{"compound": "tetragonal Mn3Ge", "space_group": "I4/mmm", "experimental value": "ordered moment 1.9 μB (D0_22, for Mn, 298 K, composition Mn3.4Ge, site II)", "method": "DFT-LDA", "remark": "not the ground state", "average DOS within approximately ±0.2 eV of the Fermi level [states/eV per atom]": 1.147, "⟨vF⟩ [10⁵ m/s]": 2.172, "spin polarization near the Fermi level [%]": 18.12, "highest spin moment of any atom [μ_B]": 1.152}
{"compound": "fluorite-type cobalt disilicide", "system": "-3% [111] uniaxial strain, lateral dimensions fixed", "method": "r2SCAN-L", "average DOS within approximately ±0.2 eV of the Fermi level [states/eV per atom]": 0.334, "⟨vF⟩ [10⁵ m/s]": 7.472, "strain energy Es [meV per atom]": 12.90, "uniaxial stress (+ tensile, − compressive) [GPa]": -10.44}
{"compound": "orthorhombic Ca2Rh2Ag", "space_group": "Immm", "method": "optB88-vdW", "average DOS within approximately ±0.2 eV of the Fermi level [states/eV per atom]": 0.853}
{"compound": "tetragonal ScAg2Ga2", "space_group": "I4/mmm", "system": "lattice parameters set to YAg2Ga2 values", "method": "r2SCAN meta-GGA", "average DOS within approximately ±0.2 eV of the Fermi level [states/eV per atom]": 0.520}
{"compound": "tetragonal Nb2Ni", "space_group": "I4/mcm", "system": "biaxially strained by +2.4% in the (100) plane", "method": "LAK", "average DOS within approximately ±0.2 eV of the Fermi level [states/eV per atom]": 1.021}
{"compound": "La2ScSn2", "space_group": "Immm", "method": "r2SCAN meta-GGA", "average DOS within approximately ±0.2 eV of the Fermi level [states/eV per atom]": 0.883, "isotropically averaged Drude plasma energy [eV]": 2.324, "product of resistivity and electron mean free path, averaged over directions [10⁻¹⁶ Ω m²]": 28.79}
{"compound": "rhombohedral Eu2GaAl", "space_group": "R3m", "method": "rVV10+SOC", "average DOS within approximately ±0.2 eV of the Fermi level [states/eV per atom]": 2.890, "highest spin moment of any atom [μ_B]": 6.605, "maximum magnitude of the site-projected orbital moment [μ_B]": 0.404}
{"compound": "HfRhP", "space_group": "P-62m", "method": "DFT (PBEsol)", "average DOS within approximately ±0.2 eV of the Fermi level [states/eV per atom]": 0.400, "shear modulus (VRH average) [GPa]": 97.00, "isotropic Young's modulus in the Voigt–Reuss–Hill (VRH) scheme [GPa]": 253.7, "elastic stiffness constant C11 [GPa]": 343.7, "elastic stiffness constant C12 [GPa]": 155.3, "elastic stiffness constant C13 [GPa]": 163.9}
{"compound": "fcc copper", "system": "+2% [001] uniaxial strain, lateral dimensions fixed", "experimental value": "unstrained Cu (Fm-3m): plasma energy 8.9 eV, plasma energy 9.3 eV (bulk, Drude parameter), plasma energy 8.8 eV (by fitting optical data)", "method": "AM05", "average DOS within approximately ±0.2 eV of the Fermi level [states/eV per atom]": 0.299, "⟨vF⟩ [10⁵ m/s]": 10.93, "isotropically averaged Drude plasma energy [eV]": 9.052, "ab-plane unscreened plasma frequency [eV]": 9.050, "intraband plasma frequency ωp (E ∥ c) [eV]": 9.055, "product of resistivity and electron mean free path, averaged over directions [10⁻¹⁶ Ω m²]": 6.606}
{"compound": "hexagonal LaAuSn", "space_group": "P63/mmc", "method": "OFR2", "average DOS within approximately ±0.2 eV of the Fermi level [states/eV per atom]": 0.447}
{"compound": "rhombohedral SbAlPAs", "space_group": "R3m", "method": "r2SCAN meta-GGA", "average DOS within approximately ±0.2 eV of the Fermi level [states/eV per atom]": 0.388}
{"compound": "tetragonal SrCdO2", "space_group": "P4/mmm", "system": "lattice parameters set to SrCuO2 values", "method": "HSE12s", "average DOS within approximately ±0.2 eV of the Fermi level [states/eV per atom]": 0.116}
{"compound": "NbAsS", "space_group": "Immm", "system": "+3% uniaxial strain along [001]", "method": "DFT (PBEsol)", "average DOS within approximately ±0.2 eV of the Fermi level [states/eV per atom]": 0.716, "strain energy Es [meV per atom]": 6.994, "uniaxial stress (+ tensile, − compressive) [GPa]": 4.396}
{"compound": "tetragonal IrCuZnAl", "space_group": "I-4m2", "system": "lattice parameters set to IrCuZnGa values", "method": "DFT (PBEsol)", "average DOS within approximately ±0.2 eV of the Fermi level [states/eV per atom]": 0.304, "⟨vF⟩ [10⁵ m/s]": 7.199}
{"compound": "hexagonal NiSn", "space_group": "P63/mmc", "system": "uniaxial [0001] strain of -1.5%", "method": "LDA (VWN)", "average DOS within approximately ±0.2 eV of the Fermi level [states/eV per atom]": 0.513, "⟨vF⟩ [10⁵ m/s]": 7.195}
{"compound": "SrCu2Si2", "space_group": "I4/mmm", "method": "HSE06 hybrid DFT", "average DOS within approximately ±0.2 eV of the Fermi level [states/eV per atom]": 0.266}